Ni2HfO4 [Pnma, orthorhombic]; r²SCAN+U; volume: 10.0 Å³/atom
CaP4 [P2_1/c, monoclinic]; r²SCAN; formation energy: -0.60 eV/atom
Be7Si2O11 [C222, orthorhombic]; r²SCAN; formation energy: -2.90 eV/atom
Au2Sn3S4 [R-3m, rhombohedral]; r²SCAN+rVV10; shear modulus: 17 GPa; Young's modulus: 47 GPa
Sc2MoO6 [Pbcn, orthorhombic]; r²SCAN; magnetic moment: 0.00 μB/atom
NaSr7Ti4V4N16 [Cm, monoclinic]; r²SCAN; largest atomic moment: 0.60 μB; magnetisation: 0.00 T; size of the spin polarisation at Fermi level: 0.00 %
ZrFe2Co2Al8 [P4/nmm, tetragonal]; r²SCAN; density: 4.93 g/cm³; energy above competing phases: 15 meV/atom; cohesive energy: 4.52 eV/atom; states at Fermi level: 0.34 per eV per atom
AlC [R-3m, rhombohedral]; r²SCAN+rVV10; volume: 11.3 Å³/atom
Ti2O3 [C2, monoclinic]; r²SCAN+U; volume: 10.8 Å³/atom [observed: Ti2O3 (R-3c): volume = 10.44 Å³/atom (diffraction)]
Ag2TcBr6 [P-31m]; r²SCAN; density: 5.48 g/cm³; energy above competing phases: 43 meV/atom; cohesive energy: 2.73 eV/atom
GaTiSbO6 [Fdd2, orthorhombic]; r²SCAN+rVV10; volume: 11.8 Å³/atom
MgReN3 [Cc, monoclinic]; r²SCAN; formation energy: -0.34 eV/atom
MoSeS [P-3m1]; r²SCAN+rVV10; formation energy: -0.86 eV/atom
SrGaS3 [C2, monoclinic]; r²SCAN; theoretical band gap: 1.85 eV
CsPaTe3 [P6_3/mmc, hexagonal], spin polarization neglected; HSEsol; theoretical band gap: 0.22 eV
Ni2Au2Se5 [Pca2_1, orthorhombic]; r²SCAN+rVV10; formation energy: -0.18 eV/atom
CuCd4O5 [I4/m], start: HSE06; spin-polarised G0W0@HSE06; margin from the conduction edge up to the lowest empty d level by G0W0 from HSE06: 2.09 eV
Tl2RaGeTe4 [P-42_1c, tetragonal]; r²SCAN; density: 6.87 g/cm³; energy above competing phases: 4 meV/atom; cohesive energy: 3.02 eV/atom
CdFe2Te4 [Pmn21]; r²SCAN; largest atomic moment: 3.43 μB; magnetisation: 0.00 T; lead of parallel spins over the best other order: -396 meV per magnetic atom
InSb [P-3m1, trigonal]; r²SCAN+rVV10; shear modulus: 20 GPa; Young's modulus: 53 GPa [observed: InSb (F-43m): shear modulus = 22.1 GPa (isotropic average of measured elastic constants); InSb (zincblende, F-43m): Young's modulus = 61.9 GPa (isotropic polycrystal average)]
RuWO5 [P-1, triclinic]; r²SCAN+rVV10; largest atomic moment: 0.98 μB; magnetisation: 0.00 T; size of the spin polarisation at Fermi level: 0.00 %; lead of parallel spins over the best other order: -17 meV per magnetic atom
Y11VB18O3 [P3m1, trigonal]; r²SCAN; density: 5.35 g/cm³; energy above competing phases: 60 meV/atom; cohesive energy: 6.22 eV/atom; states at Fermi level: 0.30 per eV per atom
KAuTe [P6_3/mmc, hexagonal]; HSE06 with spin-orbit coupling; narrowing of HSE06's band gap by spin-orbit coupling: 0.00 eV; band gap by HSE06 without spin-orbit coupling: 0.00 eV
TiRuO4 [I41md]; r²SCAN; density: 5.59 g/cm³; energy above competing phases: 44 meV/atom; cohesive energy: 5.94 eV/atom